Computed values

Nb2ZrS6 (P6_3/mcm) by r²SCAN+rVV10 => volume 21 Å³ per atom
CdBe4Te5 (R3m) by r²SCAN+rVV10 => net magnetic moment 0.0 μB per atom
Zn8Ge6IrSbO24 (P-1) by r²SCANh => net magnetic moment 0.0 μB per atom
GaCrRh2O6 (C2/c) by HSE06 => volume 10 Å³ per atom
orthorhombic Cu3Ge, (001) surface plane, slab: large by r2SCAN => adsorption energy of H by r2SCAN -0.31 eV, adsorption energy of CH3 by r2SCAN 0.73 eV, adsorption energy of H less that of CH3 by r2SCAN -1.04 eV
MgBaSe2 (Pnma) by r²SCAN+rVV10 => volume 29 Å³ per atom
Tl4Sn5S12 (P-1) by r²SCAN+rVV10 => shear modulus 15 GPa, Young's modulus 38 GPa
RuCaSi (P4/nmm) by r2SCAN => mean surface energy of the equilibrium shape 0.86 J/m², share of the equilibrium shape on its main form of face 62 %, flatness of the equilibrium shape 3.19, elongation of the equilibrium shape 1, sphericity of the equilibrium shape 0.72, formation energy of a 5 nm particle -0.542 eV per atom
Ba2SnGeO6 (Fm-3m) by r2SCAN => formation energy -2.4 eV per atom
AlPd7 (Fm-3m), (110) surface plane by r2SCAN => work function 4.7 eV
Al2TlKAs4S10 (P1) by HSE06 => calculated band gap with spin-orbit coupling 2.55 eV
NbKTe2 (P6_3/mmc), (0001) surface plane by r2SCAN => surface energy 0.5 J/m²
ThNi7 (P-3m1) by r2SCAN => largest atomic moment 0.59 μB, magnetisation 0.29 T, size of the spin polarisation at Fermi level 62 %, lead of parallel spins over the best other order 6 meV per magnetic atom
PrBi8Fe7B16O48 (R-3) by r²SCAN+U (remark: 4f moments left out) => largest atomic moment 4.08 μB, magnetisation 0.07 T, lead of parallel spins over the best other order -7 meV per magnetic atom
Al2Au2Sr (P4/nmm) by r2SCAN => density 8.38 g/cm³, energy above competing phases 8 meV/atom, cohesive energy 3.86 eV/atom, states at Fermi level 0.45 per eV per atom
MgBeSi2O3N2 (P63/mmc) by r2SCAN => density 3.16 g/cm³, energy above competing phases 122 meV/atom, cohesive energy 5.90 eV/atom
TiAgTe2 (P3m1) by r2SCAN => volume 27 Å³ per atom
Ga2Ni (Pmm2) by r2SCAN => density 7.53 g/cm³, energy above competing phases 24 meV/atom, cohesive energy 3.79 eV/atom, states at Fermi level 0.31 per eV per atom
La8O8NS2F (P2/m) by HSE06 => calculated band gap 3.2 eV
Bi2O3 (P2_12_12) by r2SCAN => bulk modulus 40 GPa [measured: Bi2O3 (alpha, monoclinic, P21/c): bulk modulus 85.4 GPa (powder, 300 K, high-pressure synchrotron XRD)]
GaInTe2 (R3m), (01-15) surface plane by r²SCAN+rVV10 (remark: may be polar) => surface energy 0.5 J/m²
Al5Ge (Cmmm), (131) surface plane by r2SCAN => surface energy 0.8 J/m²
SmTiO3 (Pnma) by r2SCAN (remark: 4f moments left out; the magnetic order is undecided) => largest atomic moment 0.65 μB, magnetisation 0.20 T, lead of parallel spins over the best other order 7 meV per magnetic atom
Fe4Sb2O9 (Pbam) by r²SCANh => calculated least direct gap 2.88 eV, calculated band gap with spin-orbit coupling 2.88 eV, density 5.10 g/cm³, energy above competing phases 11 meV/atom
rock-salt BaO (Fm-3m) by r2SCAN => density 5.97 g/cm³, energy above competing phases -514 meV/atom, cohesive energy 5.19 eV/atom [measured: density 5.992 g/cm³ (cubic, single crystal, 298 K), cohesive energy 983 kJ/mol (298.15 K, enthalpy of atomisation at 298 K)]
2Ha-TaSe2 by vdW-DF-cx => net magnetic moment 0.0 μB per atom
Ti2In2O7 (C2/m) by r2SCAN => shear modulus 46 GPa, Young's modulus 124 GPa
SnGe2O4 (P4_2/mbc) by r2SCAN => volume 15 Å³ per atom
W2CdCaO8 (I-4) by r2SCAN => volume 13 Å³ per atom
HfBaSi3O9 (P-6c2) by r2SCAN => net magnetic moment 0.0 μB per atom
AlFe4Ti2SiH (Pmmm) by PBEsol => density 6.59 g/cm³, energy above competing phases 35 meV/atom, states at Fermi level 0.19 per eV per atom
ZrN (P63/mmc), (11-20) surface by RPBE => adsorption energy of C by RPBE 2.79 eV